Computed values

fcc Ni by DFT (PBEsol) → bulk elastic modulus 228 GPa; vs measured: bulk modulus = 187.6 GPa (0 K)
tetragonal SrAl<sub>2</sub>HfO<sub>6</sub> (No. 123) by MACE-MPA-0 (machine-learned potential) → bulk elastic modulus 184 GPa
cubic Fe<sub>3</sub>ScC (No. 221), on the lattice of Fe3AlC by DFT (PBEsol) → bulk elastic modulus 297 GPa
As (Pm-3m) by DFT (PBE) → bulk elastic modulus 79 GPa; vs measured: As (R-3m): bulk modulus = 59 GPa
simple cubic Bi (Pm-3m) by PET-OMat-S (machine-learned potential) → bulk elastic modulus 44 GPa; vs measured: Bi (R-3m): bulk modulus = 31.5 GPa (298 K, isothermal)
ZrSi5N8 (R-3m) by MACE-MPA-0 (machine-learned potential) → bulk elastic modulus 251 GPa
trigonal NbTaN<sub>2</sub> (No. 164) by DFT (PBEsol) → bulk elastic modulus 342 GPa
tetragonal Y<sub>2</sub>Sc<sub>4</sub>InN<sub>7</sub> (No. 107) by DFT (PBEsol) → bulk elastic modulus 185 GPa
fcc Pd by DFT (PBE) → bulk elastic modulus 167 GPa; vs measured: bulk modulus = 180 GPa (fcc)
W2MoO9 (Cmmm) by PET-MAD-S 1.6 (machine-learned potential) → bulk elastic modulus 167 GPa
TiNbS4 (Cmmm) by MACE-MPA-0 (machine-learned potential) (remark: doubtful: the cell is unstable against strain in DFT) → bulk elastic modulus 79 GPa
FeCo2Ni4Au (Pmm2) by EAM (force field) → bulk elastic modulus 158 GPa
tetragonal NaLaTi<sub>2</sub>O<sub>6</sub> (No. 123) by MACE-MPA-0 (machine-learned potential) → bulk elastic modulus 189 GPa
RhCo2Ag (P3m1) by PET-OMat-S (machine-learned potential) → bulk elastic modulus 160 GPa
trigonal In<sub>2</sub>Ga<sub>2</sub>SSe<sub>3</sub> (No. 156) by PET-OMat-S+D3(BJ) (machine-learned potential) → bulk elastic modulus 31 GPa
trigonal TiSiC<sub>2</sub> (No. 156) by DFT (PBE) → bulk elastic modulus 182 GPa
orthorhombic VTiSi<sub>4</sub> (No. 38) by PET-OMat-S (machine-learned potential) → bulk elastic modulus 142 GPa
monoclinic In<sub>3</sub>Ga<sub>2</sub>AlP<sub>6</sub> (No. 8) by GFN1-xTB (tight binding) → bulk elastic modulus 70 GPa
cubic Si<sub>7</sub>Ge (No. 215) by DFT (PBEsol) → bulk elastic modulus 91 GPa
K8SeS3 (Pm-3m) by PET-OMat-S (machine-learned potential) → bulk elastic modulus 17 GPa
RbZnScN2 (P-4m2) by DFT (PBE) → bulk elastic modulus 52 GPa
tetragonal IrCuAl<sub>2</sub> (No. 123) by DFT (PBE) → bulk elastic modulus 165 GPa
orthorhombic Sn<sub>4</sub>C<sub>3</sub>Ge (No. 38) by PET-MAD-S 1.6 (machine-learned potential) → bulk elastic modulus 94 GPa
trigonal CdMgSSe (No. 156) by MACE-MPA-0 (machine-learned potential) → bulk elastic modulus 46 GPa
tetragonal Co<sub>2</sub>NiMn (No. 139) by SevenNet-0 (machine-learned potential) (remark: doubtful: it relaxed to a cell whose proportions differ from the given one's by over 8%) → bulk elastic modulus 101 GPa
rock-salt ScP by PET-OMAD-S (machine-learned potential) → bulk elastic modulus 99 GPa
fluorite HfO<sub>2</sub> by DFT (PBE) → bulk elastic modulus 253 GPa; vs measured: HfO2 (PbCl2 type, Pnma): bulk modulus = 340 GPa
tetragonal MgCdS<sub>2</sub> (No. 122) by DFT-LDA → bulk elastic modulus 68 GPa
Cd3B2Pb3C2 (P-6m2) by PET-OMAD-S (machine-learned potential) → bulk elastic modulus 71 GPa
trigonal BaCa<sub>2</sub>F<sub>6</sub> (No. 164) by DFT (PBEsol) → bulk elastic modulus 74 GPa
hexagonal BAs (No. 194) by rev-vdW-DF2 → bulk elastic modulus 62 GPa; vs measured: BAs (zinc blende, F-43m): bulk modulus = 148 GPa
cubic GdPtHgMg (No. 216) by PET-OMat-S (machine-learned potential) → bulk elastic modulus 76 GPa